According to r2SCAN+U, cubic RbPtCrF6 in F-43m has a mean atomic volume of 15.7 Å³ per atom.

At the DFT (r2SCAN) level, orthorhombic BaPdIn2 in Cmcm shows a mean atomic volume of 27.3 Å³ per atom.

At the DFT (r2SCAN) level, orthorhombic NaMn2N3 in Cmc21 shows a mean atomic volume of 12.2 Å³ per atom.

At the DFT (r2SCAN) level, CsNaSiF6 in P4/nmm shows a mean atomic volume of 16.7 Å³ per atom.

According to DFT (r2SCAN), RbCaBi in P4/nmm has a mean atomic volume of 43.0 Å³ per atom.

At the DFT (r2SCAN) level, LaAu2Al2 in I4/mmm shows a mean atomic volume of 21.0 Å³ per atom.

According to r2SCAN+U+rVV10, triclinic K3Fe4Cl12 in P1 has a mean atomic volume of 23.7 Å³ per atom.

At the DFT-PBE level, ZrP2 in Pa-3 shows a mean atomic volume of 21.2 Å³ per atom. In the lab, ZrP2 (Pnma) shows a volume of 16.69 Å³/atom (diffraction).

According to DFT-PBE, cubic Ca2Ir6B in Fm-3m has a mean atomic volume of 15.4 Å³ per atom.

At the DFT (r2SCAN) level, NiSiP2 in P-1 shows a mean atomic volume of 14.9 Å³ per atom.

At the r2SCAN+U level, tetragonal AgMnO2 in I-42d shows a mean atomic volume of 12.5 Å³ per atom.

According to DFT (r2SCAN), Ni5Be3 in P4/mmm has a mean atomic volume of 9.1 Å³ per atom.

According to r2SCAN+U, monoclinic CsAgFeF6 in C2/c has a mean atomic volume of 17.1 Å³ per atom. In the lab, CsAgFeF6 (Pnma) shows a volume of 16.27 Å³/atom (diffraction).

According to HSEsol, CsTlGe2Br6 in R3m has a mean atomic volume of 34.7 Å³ per atom.

At the DFT (r2SCAN) level, cubic Cu3Mg4HfO12 in Im-3 shows a mean atomic volume of 9.9 Å³ per atom.

At the DFT (r2SCAN) level, LiClO4·H2O in P1 shows a mean atomic volume of 10.0 Å³ per atom.

At the DFT-PBE level, D022 MoNi3 shows a mean atomic volume of 11.9 Å³ per atom. As measured, MoNi3 (Pmmn) has a volume of 11.90 Å³/atom (diffraction).

According to r2SCAN+U, ScMoO3(PO4) in R3 has a mean atomic volume of 17.6 Å³ per atom.

According to r2SCAN+U, Cs3CoO3(O2) in P-1 has a mean atomic volume of 22.3 Å³ per atom.

According to DFT-PBE, Ag2MnTe2 in Ibam has a mean atomic volume of 23.3 Å³ per atom.

According to DFT (r2SCAN), orthorhombic SrNi5Ga3 in Cmcm has a mean atomic volume of 15.1 Å³ per atom.

According to r2SCAN+U, tetragonal K4Ni3F12 in P4/mmm has a mean atomic volume of 13.4 Å³ per atom.

At the DFT-PBE level, hexagonal Nb4C2Te3 in P-6m2 shows a mean atomic volume of 19.9 Å³ per atom.

According to DFT (r2SCAN), RaCeO3 in R-3c has a mean atomic volume of 17.8 Å³ per atom.